Sr2TiTaO6 [P4/mmm], -3% uniaxial strain along [100] by PBE+rVV10L → calculated band gap 0.00 eV
Si2N2O [Cmc21], +1% biaxial strain in the (100) plane by PBE0@PBE → calculated band gap 7.16 eV
delta-HAlO<sub>2</sub> [Pmn2<sub>1</sub>], under an applied pressure of 10 GPa by DFT (PBE) → lattice constant a 2.820 Å, lattice constant b 4.165 Å, lattice constant c 4.672 Å, density 3.631 g/cm³, mean distance to the nearest neighbour 1.352 Å [observed: HAlO2 (Pmn21): a = 2.83 Å (single crystal, 295 K, single-crystal X-ray diffraction, on the paper's own axes); HAlO2 (δ, Pmn21) at ambient pressure: density 3.533 g/cm³]
InGaAlAs<sub>3</sub> [P3m1] by GW (G0W0 from PBE) → calculated band gap 0.61 eV
wurtzite aluminum nitride by r2SCAN meta-GGA → calculated band gap 4.72 eV [observed: band gap 6.2 eV (wurtzite, 298 K)]
ordered Sn<sub>0.5</sub>Ge<sub>0.5</sub>S [Pmc2<sub>1</sub>] by GW (G0W0 from PBE) → calculated band gap 1.18 eV
HfNi<sub>12</sub>Ga<sub>3</sub> [P4/mmm] by DFT (PBE) → lattice constant a 3.633 Å, lattice constant c 14.28 Å
Si2CGe [Pmn21], -2.25% biaxial strain in the (001) plane, other dimensions held by GFN1-xTB (tight binding) → density of states within about 0.2 eV of the Fermi level 0.080 states/eV per atom, energy relative to the unstrained cell 14.65 meV/atom, mean in-plane stress, positive in tension -6.759 GPa
ordered In<sub>0.375</sub>Ga<sub>0.375</sub>Al<sub>0.25</sub>N [Cm], biaxially strained by +1.5% in the (100) plane by r2SCAN meta-GGA → calculated band gap 1.12 eV
ordered In<sub>0.5</sub>Ga<sub>0.5</sub>S<sub>0.25</sub>Se<sub>0.75</sub>, freestanding sheet, in-plane ε<sub>xx</sub> = ε<sub>yy</sub> = +1.2% by HSE06@PBE (remark: doubtful) → electron affinity 4.34 eV
rhombohedral LaGaO3 [R-3c], -0.75% uniaxial strain along [0001] by PET-OMat-S (machine-learned potential) → volume 12.1 Å³ per atom [observed: unstrained LaGaO3 (R-3c): volume 11.91 Å³/atom (diffraction)]
Hf<sub>2</sub>TiN<sub>2</sub>O [I4/mmm], under an applied pressure of 16 GPa by DFT (PBEsol) → density of states within about 0.2 eV of the Fermi level 0.430 states/eV per atom